DFT results

Within PET-OMat-S (machine-learned potential), the (100) facet of tetragonal SnSi<sub>4</sub>C<sub>3</sub>Ge<sub>2</sub> (I-4m2) (5.2 Å thick) is found to have a surface energy of 1.08 J m-2.
An Au dopant on an Ag site (Au<sub>Ag</sub>) in tetragonal Pt<sub>2</sub>AgZn (P4/mmm) (substitution level 1/8) was studied in r2SCAN+SOC, where its density of states N(E) averaged over approximately E<sub>F</sub> ± 0.4 eV equals 0.368 states/eV per atom.
An isolated sheet of rhombohedral GeGa<sub>2</sub>Te<sub>4</sub> (R3m) (1 ML) was studied in rev-vdW-DF2, where its average nearest-neighbor distance equals 2.790 Å, its thickness excluding van der Waals radii equals 10.25 Å and its lattice parameter a equals 4.052 Å.
Within HSE06@PBE, the (100) surface of In2GaP3 (Imm2) (6.0 Å film) is found to have a calculated electronic band gap of 1.14 eV.
rhombohedral ordered Al<sub>1.5</sub>In<sub>0.5</sub>O<sub>3</sub> (R3) was studied in DFT-LDA, where its harmonic mean of the directional hole effective masses equals 2.046 m_0, its polycrystalline shear modulus in the Voigt-Reuss-Hill approximation equals 123.8 GPa, its polycrystalline Young's modulus (Hill) equals 314.6 GPa, its highest Γ-point phonon frequency of the simulation cell equals 719.3 cm⁻¹, its energy relative to the composition-weighted average of In<sub>2</sub>O<sub>3</sub> and Al<sub>2</sub>O<sub>3</sub> in their R-3c forms equals 50.09 meV per atom and its polycrystalline Poisson's ratio ν (Hill average) equals 0.270.
A neutral Ti-site vacancy (V<sub>Ti</sub>) in tetragonal ordered Zr<sub>0.5</sub>Ti<sub>0.5</sub>N (P4/mmm) (32-atom host supercell) was studied in r²SCAN, where its density of states N(E) averaged over approximately E<sub>F</sub> ± 0.4 eV equals 0.399 states/eV per atom.
A Cd dopant on an Y site (Cd<sub>Y</sub>) (site 1 of 2) in rhombohedral Y<sub>3</sub>InN<sub>4</sub> (R-3m) (substitution level 1/12) was studied in GGA-PBEsol (remark: doubtful: the moment doesn't fit the electron count, so bands are partly filled on this k-mesh), where its M<sub>tot</sub> per cell equals 0.531 μ_B and its highest spin magnetic moment among all atomic sites equals 0.052 μ_B.
Within GGA-PBEsol, rhombohedral TlBiSeTe (R3m) is found to have an average volume per atom of 31.0 Å3/atom.
Within B3LYP, HfTi2VO8 (Cm) is found to have a calculated electronic band gap of 3.04 eV.
Within MACE-MPA-0+D3(BJ) (machine-learned potential), a Sb dopant on a Si site (Sb<sub>Si</sub>) (site 1 of 2) in tetragonal ScSi<sub>2</sub>TaO<sub>8</sub> (I-4m2) (substitution level 1/6) is found to have a substitution energy E<sub>sub</sub> of 6.57 eV.
In the lab, AuGa (Pnma) shows a = 6.267, b = 3.421, c = 6.397 Å (diffraction, on the paper's own axes). Within GGA-PBE, orthorhombic AuGa (Pnma) is found to have a lattice parameter a of 6.169 Å, a b-axis lattice constant of 3.713 Å, a lattice constant c of 6.442 Å, a crystal density of 12.01 g cm⁻³, an average nearest-neighbor distance of 2.640 Å and a min. internuclear distance of 2.640 Å.
An isolated sheet of ordered Ba<sub>0.75</sub>Sr<sub>0.25</sub>FI was studied in r²SCAN (remark: doubtful: the cell and its end members may not have kept one structure), where its mixing enthalpy ΔH<sub>mix</sub> with respect to SrFI and BaFI in the same 2D structure equals 7.687 meV per atom.
Within GGA-PBE, trigonal NbMoSSe<sub>3</sub> (P3m1) (remark: doubtful) is found to have a density of states N(E) averaged over approximately E<sub>F</sub> ± 0.4 eV of 0.411 states/eV per atom.
Experimentally, Te (P3121) has an ionisation energy of 4.9 eV (photoemission threshold). Within GGA-PBE, the (10-11) facet of trigonal tellurium (9.5 Å thick) is found to have an IP of 4.48 eV.
Within DFT-LDA, a B dopant on a C site (B<sub>C</sub>) (site 2 of 2) in V<sub>4</sub>AlC<sub>3</sub> MAX phase (doped with 16.7% boron) is found to have a density of states N(E) averaged over approximately E<sub>F</sub> ± 0.4 eV of 0.377 states/eV per atom.
The (11-20) facet of trigonal SrGa<sub>2</sub>H<sub>2</sub> (P-3m1) (8.9 Å thick) was studied in WC (remark: doubtful: it includes the strain energy of another functional's geometry), where its surface energy equals 1.11 J m-2.
Experiment gives ZrO2 (monoclinic, P21/c) a mean surface energy of 1.9 J/m² (surface enthalpy, derived from experimental data). Within GGA-PBE, the (001) surface of monoclinic ZrO2 (P21/c) (8.0 Å film) (remark: doubtful: the cells may differ in a second way, such as a distortion that only some of them made, so their differences needn't come from the stated change) is found to have a surface energy of 1.13 J m-2.
Within DFT-LDA, monoclinic ordered GeS<sub>0.5</sub>Te<sub>0.125</sub>Se<sub>0.375</sub> (Cm) (remark: doubtful: it includes the strain energy of another functional's geometry) is found to have an energy relative to the composition-weighted average of Ge<sub>2</sub>SSe and Ge<sub>2</sub>STe in their Pmn21 forms of 8.022 meV per atom.
Within HSE, the (100) facet of anti-Ruddlesden–Popper Ca<sub>4</sub>As<sub>2</sub>O (I4/mmm) (9.0 Å thick) is found to have a calculated direct gap E<sub>g</sub>,dir of 1.134 eV.
A S dopant on a N site (S<sub>N</sub>) (site 3 of 4) in alpha-silicon nitride (substitution level 1/16) was studied in GGA-PBEsol (remark: doubtful: it includes the strain energy of another functional's geometry), where its substitution energy E<sub>sub</sub> equals 4.95 eV.
As measured, TiO2 (rutile, P42/mnm) has a mean surface energy of 2.2 J/m² (anhydrous surface). The (10-11) surface of TiO2 (P3121) (3.9 Å film) was studied in r2SCAN+rVV10, where its surface energy equals 0.65 J m-2.
tetragonal ordered In<sub>0.8</sub>Al<sub>0.2</sub>P<sub>0.4</sub>As<sub>0.6</sub> (I-4m2) was studied in r2SCAN+D3(BJ) (remark: doubtful: it includes the strain energy of another functional's geometry), where its formation energy per atom equals -0.40 eV per atom.
monoclinic Ti<sub>2</sub>CoCu (P2<sub>1</sub>/m) was studied in EAM (force field), where its K<sub>0</sub> equals 118 GPa.
Within GGA-PBEsol, an isolated sheet of trigonal vanadium disulfide (VS<sub>2</sub>) (P-3m1) (2-layer) is found to have an E<sub>vac</sub> − E<sub>F</sub> of 5.57 eV.